DFT results

## Ge2As2Te5 [P-3m1], at 1 GPa
rev-vdW-DF2 results
volume strain ε_V: -2.162 %

## titanium orthosilicate (TiSiO4) [F-43m]
r²SCAN+D3(BJ)-ATM results
average electron effective mass: 3.77 m0

## CSi3O8 [C2/m]
DFT (LDA) results
average electronic part of the relative permittivity: 4.209
polarization-averaged long-wavelength refractive index: 2.052

## MnFe2Ge [R-3m], -1.5% biaxial strain in the (0001) plane
DFT (PBE) results
remark: doubtful
volume: 11.3 Å³ per atom

## Li2Co3NbO8 [R-3m], -3% uniaxial strain along [1-100]
mBJ results
computed direct band gap: 3.068 eV

## TiCu [R-3m]
DFT (LDA) results
volume: 13.2 Å³ per atom
experimental value: TiCu (P4/mmm): volume 14.08 Å³/atom (diffraction)

## ordered Hf0.5Zr0.5O2 [I41/a]
DFT (PBE) results
formation energy: -3.49 eV per atom

## ordered InAs0.5Sb0.5 [P-4m2]
DFT (LDA) results
volume: 30.5 Å³ per atom

## LiAgCl2 [R-3m], +1.6% uniaxial strain along [1-100], other dimensions held
optB88-vdW results
computed direct band gap: 3.048 eV

## germanium carbide (GeC) [P3m1]
PBEsol+D3(BJ) results
average electron effective mass: 0.42 m0

## MgZn2O3 [P-3m1], +4.5% biaxial strain in the (0001) plane
rigid-ion Morse (force field) results
volume: 9.8 Å³ per atom

## t-hafnium oxide, +2% biaxial strain in the (110) plane
DFT (r2SCAN) results
E_strain: 10.31 meV per atom
mean in-plane normal stress in the tension-positive convention: 7.990 GPa